## AuSbSn (F-43m)
WC results
mean Fermi velocity: 6.753 10⁵ m/s

## Pd$_{2}$AgSn$_{2}$ (P-3m1)
r2SCAN meta-GGA results
remark: without LO-TO splitting
top optical phonon: 179 cm-1

## ZnMnO$_{3}$ (R-3)
r2SCAN meta-GGA results
lattice constant a: 4.947 Å
lattice constant c: 13.76 Å
density: 5.751 g/cm³
mean distance to the nearest neighbour: 1.907 Å
expt.: a = 4.965, c = 13.8 Å (trigonal)

## AgBiSBr$_{2}$ (Cmcm)
r²SCANh results
calculated band gap: 1.3 eV

## GaAl$_{3}$As$_{3}$Sb (R3m)
r²SCAN+D3(BJ) results
calculated band gap: 1.0 eV

## MgHg$_{3}$TeSe$_{3}$ (Cm)
r2SCAN meta-GGA results
density: 6.816 g/cm³
mean distance to the nearest neighbour: 2.640 Å
lattice constant a: 8.813 Å
lattice constant b: 8.807 Å
lattice constant c: 7.606 Å
β of the conventional cell: 125.1 °

## CdIn$_{2}$SnAs$_{4}$ (I-42m)
SG4 results
volume: 28 Å³/atom

## Te (P3$_{1}$21), +0.5% uniaxial strain along [0001]
r2SCAN meta-GGA results
remark: without LO-TO splitting
top optical phonon: 143 cm-1
expt.: unstrained Te (crystalline tellurium, P3121): highest zone-centre phonon 142 cm⁻¹ (Raman scattering)

## NiPtTe10 (C2/m)
PET-OMat-S (machine-learned potential) results
shear modulus (Hill average): 16.52 GPa
Young's modulus (Hill average): 40.77 GPa
highest zone-centre vibration of the computed cell: 212.8 cm⁻¹
energy of mixing from PtTe5 and NiTe5 in the P2/m structure: 1.759 meV/atom
Poisson's ratio (Hill average): 0.234
longitudinal speed of sound in a polycrystal: 2.583 km/s

## AlInGa2P3As (Cm)
r2SCAN meta-GGA results
highest zone-centre vibration of the computed cell: 439.1 cm⁻¹
energy of mixing from In2Ga2P3As and Al2Ga2P3As in the Fmm2 structure: -1.527 meV/atom

## V$_{5}$In (Cmmm)
SG4 results
density of states within about 0.4 eV of the Fermi level: 0.960 states/eV per atom

## Cu$_{2}$ZnSnS$_{4}$ (P-42m)
HSEsol results
volume: 19 Å³/atom
expt.: Cu2ZnSnS4 (I-4): volume 20.02 Å³/atom (293 K, diffraction)